DFT results

Crystal, Symmetry, experimental value, Theory, Result
CrSnMoO6, P42nm, -, r²SCAN+U, gap slope with pressure -3.0 meV/GPa; calculated gap slope with log volume 0.69 eV; log moment slope with log volume 0.29; hydrostatic bulk modulus 226 GPa
Sn2TeSe6, C2/m, -, r²SCAN+rVV10, gap slope with pressure -126 meV/GPa; calculated gap slope with log volume 3.03 eV; calculated least direct gap slope with log volume 2.03 eV; hydrostatic bulk modulus 24.1 GPa
MgS, P63mc, "MgS (Fm-3m): bulk modulus = 78.9 GPa (powder, high-pressure equation of state)", r2SCAN meta-GGA, gap slope with pressure 87.5 meV/GPa; calculated gap slope with log volume -5.24 eV; calculated least direct gap slope with log volume -5.24 eV; hydrostatic bulk modulus 59.9 GPa
C3H4N4, P-1, -, r²SCAN+rVV10, gap slope with pressure -89.9 meV/GPa; calculated gap slope with log volume 1.38 eV; calculated least direct gap slope with log volume 1.38 eV; hydrostatic bulk modulus 15.3 GPa
CuInO(PO4), Pnma, -, r2SCAN meta-GGA, gap slope with pressure 6.0 meV/GPa; calculated gap slope with log volume -0.86 eV; calculated least direct gap slope with log volume -0.88 eV; log moment slope with log volume 0.00; hydrostatic bulk modulus 142 GPa
InGaBr4, P2/c, -, r²SCAN+rVV10, gap slope with pressure -240 meV/GPa; calculated gap slope with log volume 2.93 eV; calculated least direct gap slope with log volume 2.76 eV; hydrostatic bulk modulus 12.2 GPa
elpasolite Cs2NaBiF6, Fm-3m, -, r2SCAN meta-GGA, gap slope with pressure -5.2 meV/GPa; calculated gap slope with log volume 0.19 eV; calculated least direct gap slope with log volume -1.53 eV; hydrostatic bulk modulus 36.9 GPa
CaNbF7, P21/m, -, r2SCAN meta-GGA, gap slope with pressure 0.2 meV/GPa; calculated gap slope with log volume -0.01 eV; calculated least direct gap slope with log volume -0.32 eV; hydrostatic bulk modulus 63.4 GPa
CsIOF4, Pnma, -, r2SCAN meta-GGA, gap slope with pressure 10.5 meV/GPa; calculated gap slope with log volume -0.14 eV; calculated least direct gap slope with log volume -0.14 eV; hydrostatic bulk modulus 13.1 GPa
AgV2(PO4)(P2O7), C2/c, -, r²SCAN+U, gap slope with pressure -0.9 meV/GPa; calculated gap slope with log volume 0.10 eV; calculated least direct gap slope with log volume 0.10 eV; log moment slope with log volume 0.09; hydrostatic bulk modulus 105 GPa
Mg6Sb2PN, Fm-3m, -, r2SCAN meta-GGA, gap slope with pressure -7.9 meV/GPa; calculated gap slope with log volume 0.55 eV; calculated least direct gap slope with log volume 0.55 eV; hydrostatic bulk modulus 69.3 GPa
MgCd2ZnO4, Imma, -, r2SCAN meta-GGA, gap slope with pressure 18.0 meV/GPa; calculated gap slope with log volume -2.89 eV; calculated least direct gap slope with log volume -2.89 eV; hydrostatic bulk modulus 161 GPa